First-principles data

orthorhombic CaCl2 (Pnnm)
functional: r2SCAN+D4
wavenumber of the lowest-lying optical phonon at the Brillouin zone centre (negative if imaginary): 54.30 cm-1
ε∞ (isotropic average): 2.693
direction-averaged n(0): 1.641
experiment: refractive index 1.52 (at 589 nm, 298 K)

Sn2GeSeTe2 (No. 156)
functional: AM05
V/N: 28.0 A^3/atom

NbWAl10 (No. 149), +1% isotropic strain within the (0001) plane
functional: PBE
strain energy: 2.327 meV per atom
average in-plane normal stress (+ tensile, − compressive): 2.303 GPa

beta-NiZn (No. 221)
functional: revTPSS
remark: doubtful; without LO-TO splitting
highest phonon wavenumber at q = 0 (without LO–TO splitting): 273 cm-1

ZrRuN2 (No. 166)
functional: PBE
V/N: 10.7 A^3/atom

AlIn2Ga3As6 (Cm), +1.2% shear strain between [001] and [010]
functional: MACE-MPA-0 (machine-learned potential)
strain energy: 0.356 meV per atom
shearing stress: 0.370 GPa

CoBi2GeO6 (R3)
functional: PET-OMat-S (machine-learned potential)
V/N: 12.7 A^3/atom

Ba2Hf2O5S (No. 47), pressurized to 6 GPa
functional: PBEsol
calculated band gap: 2.02 eV

WS2, ultrathin sheet, uniaxial strain of +2% in the sheet plane, transverse to the shortest primitive vector, no Poisson relaxation
functional: HSE06@PBE
calculated band gap: 2.33 eV

SrMg2Bi2 (P-3m1), on the lattice of CaMg2Bi2
functional: PBEsol
C33: 71.39 GPa
C44: 30.78 GPa
Voigt-Reuss-Hill Poisson ratio ν_VRH: 0.264
polycrystalline longitudinal sound velocity: 3.624 km s⁻¹
S-wave velocity of the polycrystalline material: 2.051 km s⁻¹
Debye characteristic temperature from elastic data: 219.9 K

Fe2SiP (Pmc21), spins ferromagnetic
functional: PBEsol
density of states N(E) averaged over approximately EF ± 0.2 eV: 0.729 states/eV per atom
near-EF spin polarization: -45.63 %
largest on-site spin moment: 0.723 μB

PdNi2 (No. 164), uniaxial [0001] strain of +2%, laterally clamped
functional: PBEsol
remark: doubtful
near-EF spin polarization: -76.77 %

AlB5N6 (P-6m2), at 1 GPa
functional: PBE+D3(BJ)
calculated band gap: 3.31 eV

ScZnTlC2 (P-4m2)
functional: PBE
unit cell dimension a: 3.938 angstrom
c: 5.604 angstrom
theoretical density: 6.473 g/cm³
average nearest-neighbor distance: 2.304 angstrom
shortest C–X distance (X in the first shell): 2.215 angstrom
distance from carbon to the furthest atom in its first coordination sphere: 2.215 angstrom

LiCoF4 (No. 14), -2% [010] uniaxial strain
functional: PBE
unit cell dimension a: 5.557 angstrom
length of lattice vector b: 4.641 angstrom
c: 5.706 angstrom
theoretical density: 3.541 g/cm³
average nearest-neighbor distance: 1.924 angstrom
shortest F–X distance (X in the first shell): 1.840 angstrom
experiment: LiCoF4 (P21/c): a = 5.435, b = 4.653, c = 5.539 Å (170 K, neutron powder diffraction, on the paper's own axes)

TaSnTe4 (No. 156)
functional: PBE+D3(BJ)
E_f: -0.14 eV atom⁻¹

GaVCGe (P3m1)
functional: PET-OMat-S (machine-learned potential)
polycrystalline shear modulus in the Voigt-Reuss-Hill approximation: 24.38 GPa
E_VRH: 67.55 GPa
C11: 115.7 GPa
C12: 80.47 GPa
C13: 81.11 GPa
C33: 186.2 GPa

RbAgCl2 (No. 123)
functional: PET-OMat-S (machine-learned potential)
K0: 24 GPa

Ti5CN4 (R-3m)
functional: revPBE
remark: doubtful: it includes the strain energy of another functional's geometry
E_f: -1.45 eV atom⁻¹

SnWO5 (Pmm2)
functional: r2SCAN
unit cell dimension a: 3.814 angstrom
length of lattice vector b: 13.44 angstrom
c: 3.831 angstrom
theoretical density: 6.471 g/cm³
average nearest-neighbor distance: 1.884 angstrom
shortest O–X distance (X in the first shell): 1.773 angstrom

Pb3ZnSSe3 (No. 160)
functional: rev-vdW-DF2
E_f: -0.46 eV atom⁻¹

SnHgSeTe (Pmm2), -2% uniaxial strain along [001]
functional: r2SCAN
unit cell dimension a: 4.456 angstrom
length of lattice vector b: 5.787 angstrom
c: 4.469 angstrom
theoretical density: 7.577 g/cm³
average nearest-neighbor distance: 2.847 angstrom
shortest Sn–X distance (X in the first shell): 2.894 angstrom

C54-TiSi2, +2% isotropic strain within the (001) plane
functional: BLYP
density of states N(E) averaged over approximately EF ± 0.2 eV: 0.377 states/eV per atom
strain energy: 8.574 meV per atom
average in-plane normal stress (+ tensile, − compressive): 4.211 GPa

Cu3MnSb2 (No. 99)
functional: PBE
V/N: 17.1 A^3/atom

Zr4Al2CO (No. 162)
functional: MACE-MPA-0 (machine-learned potential)
polycrystalline shear modulus in the Voigt-Reuss-Hill approximation: 66.96 GPa
E_VRH: 169.9 GPa
highest Gamma-point phonon wavenumber of the calculated cell: 557.2 cm-1
energy relative to the ordered P-3m1 structure: -29.30 meV per atom

Li2AgBi (Pm-3m)
functional: PBE
remark: doubtful
density of states N(E) averaged over approximately EF ± 0.4 eV: 0.338 states/eV per atom

ThRu2Pb2 (No. 139)
functional: PET-OMat-S (machine-learned potential)
wavenumber of the lowest-lying optical phonon at the Brillouin zone centre (negative if imaginary): -32.56 cm-1

Na3SbSe3 (No. 198)
functional: PBE
E_f: -0.84 eV atom⁻¹

MgFeO2 (No. 166)
functional: PBEsol
calculated band gap: 0.00 eV

KRbCr2O3 (No. 166), pressurized to 3 GPa
functional: HSE06
largest on-site spin moment: 2.585 μB

Ge
functional: r2SCAN
K0: 73 GPa
experiment: bulk modulus 75 GPa (4-coordinated)

MgZrO3 (No. 99)
functional: PBE+D3(BJ)
calculated direct band gap: 2.829 eV